DFT results

Compound; Theory; ΔEf [eV/atom]; experimental value
wurtzite AlSb; RPBE; -0.21; AlSb (F-43m): formation enthalpy -50.4 kJ/mol